Computed values

## ordered K₀.₅Na₂.₅AuO (space group I4/mmm)
r2SCAN results
mean electron mass: 0.30 electron masses

## GaIn₂AsSb₂ (space group P3m1)
PBEsol results
bulk modulus: 49 GPa

## iron palladium (FePd) (space group R-3m), (11-20) surface plane, slab thickness = 4.0 Å
PBEsol results
surface energy: 2.06 J/m²

## SnGeNBr, two-dimensional (2D) nanosheet
PBE results
remark: doubtful
mean distance from Ge to its nearest neighbour: 1.976 Å

## ordered Al₀.₁₂₅In₀.₂₅Ga₀.₆₂₅As (space group I-4m2)
r²SCAN+D3(BJ)-ATM results
hole mass (harmonic mean over directions): 0.124 m_e
energy of mixing from InGa3As4 and Al3InAs4 in the P-43m structure: 1.098 meV/atom

## Ru3HgC (space group R-3m)
MS2 results
net moment: 0.37 μB per atom

## cobalt trifluoride (CoF₃) (space group R-3c), (10-10) surface plane, slab thickness = 7.4 Å
PET-OMat-S (machine-learned potential) results
remark: not the ground state
surface energy: 0.34 J/m²

## Pd8Sn3PbGe4 (space group Cm)
LDA results
density of states within about 0.4 eV of the Fermi level: 0.279 states/eV per atom
energy of mixing from Pd2SnGe and Pd2PbGe in the Pmn21 structure: 2.631 meV/atom

## Ga₃In₃Se₄Te₂ (space group Cm)
revPBE+D3(BJ) results
mean electron mass: 0.09 electron masses

## AlGa₂N₃ (space group P3m1)
PBE0@PBE results
calculated band gap: 4.29 eV
measured: AlGa2N3 (alloy, P63mc): band gap = 4.09 eV (film, photoluminescence peak)

## MnCoF4, (100) film, about 10 Å thick ({110} on the underlying tetragonal axes), with Br for the outermost F
HSE03 results
largest spin moment on one atom: 4.260 μB

## TaZrN₂ (space group P-3m1)
PBEsol results
energy of formation: -1.33 eV per atom